With PBE, we obtain for Ni2GaBi (space group Pmc21) (+2.4% uniaxial strain along [001]) a DOS within ~0.2 eV of E$_{F}$ of 0.358 states/eV per atom.
With bond-order (force field), we obtain for ordered CdSe$_{0.25}$Te$_{0.75}$ (space group P3m1) (-1% biaxial strain in the (0001) plane) a mean atomic volume of 32 Å^3/atom.
With LDA, we obtain for 2H-SiC (space group P6$_{3}$mc) a computed bandgap energy of 2.2 eV. Measurements on SiC (P63mc) find a band gap of 3.2 eV (2H).
Calculations on epsilon-FeSi-type NiSi (+3% uniaxial strain along [110], other dimensions held) with AM05 yield a DOS within ~0.2 eV of E$_{F}$ of 0.338 states/eV per atom, a ΔE vs. the undeformed cell of 8.370 meV atom⁻¹ and a tension-positive uniaxial stress of 7.601 GPa.
Calculations on Sr$_{2}$ScTaO$_{6}$ (space group Pmm2) with WC yield an electron effective mass m* of 0.43 m0.
With LDA, we obtain for Pb3TaPO8 (space group R3m) (remark: doubtful) a hole effective mass (harmonic mean over directions) of 2.701 m0.
Calculations on BaSrRu$_{2}$O$_{6}$ (space group Fm$\bar{3}$m) with PBE yield a net spin moment of 0.3 μ_B/atom.
With SevenNet-0 (machine-learned potential), we obtain for Ta$_{5}$TiC$_{3}$Si$_{3}$ (space group Cm) a ΔE$_{f}$ of -0.5 eV/atom.
Calculations on PbWSe$_{4}$ (space group I4$_{1}$/a) with PBEsol yield a ρ of 7.018 g cm⁻³, a nearest-neighbor distance averaged over all atoms of 2.443 angstrom, an a of 6.364 angstrom, a c-axis length of 16.52 angstrom and a mean first-shell distance ⟨R⟩ for the Se site of 2.324 angstrom.
Calculations on ordered Mg$_{0.5}$Zn$_{0.5}$O (space group C2/m) (+2% uniaxial strain along [010]) with PBEsol yield a ΔE vs. the undeformed cell of 2.821 meV atom⁻¹ and a tension-positive uniaxial stress of 4.673 GPa.
Calculations on Ge15Si (space group P3m1) (-1.2% biaxial strain in the (0001) plane) with PET-OMAD-S (machine-learned potential) yield a ΔE vs. the undeformed cell of 3.214 meV atom⁻¹ and a mean in-plane stress σ$_{∥}$ (positive = tensile) of -1.926 GPa.
With PBE, we obtain for CdS (space group P6$_{3}$mc) (at 4.5 GPa) a change in cell volume of -6.906 %.
With rigid-ion Morse (force field), we obtain for ScAlO3 perovskite (space group Pnma) a mean atomic volume of 9 Å^3/atom. In experiments on it, the volume is 9.30 Å³/atom (293 K, diffraction).
Calculations on Ta$_{2}$TiIrO$_{8}$ (space group Imm2) with PET-OMat-S (machine-learned potential) yield a softest optical mode frequency at q = 0 (negative if unstable) of 100.5 cm^-1.
Calculations on ZnSCl (space group P2$_{1}$/m) with r2SCAN+D4 yield a mean atomic volume of 19 Å^3/atom.
Calculations on Al2Sc4InGaN8 (space group Cmmm) with PBEsol yield a mean atomic volume of 11 Å^3/atom.
With r2SCAN, we obtain for GeTi3O8 (space group P312) (-4.5% uniaxial strain along [0001]) an electron effective mass m* of 1.67 m0.
Calculations on InSbSeTe$_{2}$ (space group C2/m) with PBE+D3(BJ) yield a DOS within ~0.2 eV of E$_{F}$ of 0.271 states/eV per atom.
Calculations on CdSn4S5 (space group I4/mmm) (+1.5% biaxial strain in the (001) plane, other dimensions held) with PBEsol yield a computed bandgap energy of 0.0 eV.
Calculations on Zn$_{3}$GeO$_{4}$ (space group R3m) with rev-vdW-DF2 (remark: doubtful: the gap is so narrow that the bands may be inverted) yield an electron effective mass m* of 0.16 m0.
Calculations on TiO$_{2}$ (space group P3$_{2}$21) (+1.2% biaxial strain in the (11-20) plane) with PBEsol (remark: doubtful) yield a hole effective mass (harmonic mean over directions) of 1.676 m0. In the lab, unstrained TiO2 (anatase, I41/amd) shows a hole mass of 0.8 m_e.
With LDA, we obtain for MgCdGe$_{2}$O$_{4}$ (space group P4mm) a ΔE$_{f}$ of -1.5 eV/atom.
Calculations on Ti$_{2}$NI (space group P$\bar{6}$m2) with MS2 yield a DOS within ~0.2 eV of E$_{F}$ of 0.743 states/eV per atom and an average Fermi velocity of 2.403 10⁵ m/s.
With LDA, we obtain for rock-salt NbN (remark: doubtful: it includes the strain energy of another functional's geometry) a ΔE$_{f}$ of -1.6 eV/atom. Measurements on NbN (phase not stated) find a formation enthalpy of -236.4 kJ/mol (298.15 K).